formula & symmetry & functional & remark & highest optical phonon frequency at Γ [cm-1] & observed \\
\hline
orthorhombic BaTeF$_6$ & Fdd2, #43 & r²SCAN & without LO-TO splitting & 628 & - \\
orthorhombic FePS & Pmn2$_1$, #31 & r²SCAN & without LO-TO splitting & 453 & - \\
SrCaO2 & I41/amd & r²SCAN & without LO-TO splitting & 359 & - \\
MnCO3 & P2/c & r²SCAN+U & without LO-TO splitting & 1457 & MnCO3 (rhodochrosite (calcite type), R-3c): highest zone-centre phonon = 1419 cm⁻¹ (300 K, Raman spectroscopy) \\
Na4Mg(SCN)6 & P-31c & r²SCAN & without LO-TO splitting & 2170 & - \\
tetragonal YbCu$_4$Al$_8$ & I4/mmm, #139 & r²SCAN & without LO-TO splitting & 393 & - \\
monoclinic BaAl$_2$TeO$_6$ & C2/c, #15 & r²SCAN & without LO-TO splitting & 846 & - \\
orthorhombic NaBaZrF$_7$ & Pnma, #62 & r²SCAN & without LO-TO splitting & 543 & - \\
tetragonal Tl$_3$ZnCl$_5$ & I4/mcm, #140 & r²SCAN+rVV10 & has imaginary modes; without LO-TO splitting & 293 & - \\
Ni2V2O7 & P21/c & r²SCAN+U & without LO-TO splitting & 972 & - \\
triclinic TiCrIn$_{2}$F$_{8}$ & P$\bar{1}$ & r²SCAN+U+rVV10 & without LO-TO splitting & 567 & - \\
MgAl2Se4 & I-4 & r²SCAN+rVV10 & without LO-TO splitting & 380 & - \\
orthorhombic PtPS & Pbcn, #60 & r²SCAN+rVV10 & has imaginary modes; without LO-TO splitting & 510 & - \\
monoclinic RbLu(SO$_4$)$_2$ & P2/c, #13 & r²SCAN & without LO-TO splitting & 1287 & - \\
rhombohedral Sr$_6$CaSn(BO$_3$)$_6$ & R$\bar{3}$, #148 & r²SCAN & without LO-TO splitting & 1347 & - \\
B2 NiGa & Pm-3m & r²SCAN & without LO-TO splitting & 214 & - \\
triclinic ZnIn$_2$CrO$_6$ & P1, #1 & r²SCAN+U & without LO-TO splitting & 663 & - \\
delafossite CoPdO$_2$ & R$\bar{3}$m, #166 & r²SCAN+U & without LO-TO splitting & 733 & highest zone-centre phonon = 730 cm⁻¹ (delafossite, single crystal) \\
spinel Y$_2$ZnSe$_4$ & - & r²SCAN+rVV10 & without LO-TO splitting & 244 & - \\
tetragonal SrOs$_2$P$_2$ & I4/mmm, #139 & r²SCAN & without LO-TO splitting & 407 & - \\
tetragonal Co$_2$O(PO$_4$) & I4$_1$/amd, #141 & r²SCAN+U & without LO-TO splitting & 1038 & - \\
triclinic Ag$_3$FeF$_8$ & P1, #1 & r²SCAN+U & has imaginary modes; without LO-TO splitting & 527 & - \\
monoclinic MgCl$_2$·2H$_2$O & C2/m, #12 & r²SCAN+rVV10 & without LO-TO splitting & 3598 & - \\
orthorhombic Ca$_2$GeTe$_3$ & Immm, #71 & r²SCAN+rVV10 & has imaginary modes; without LO-TO splitting & 198 & - \\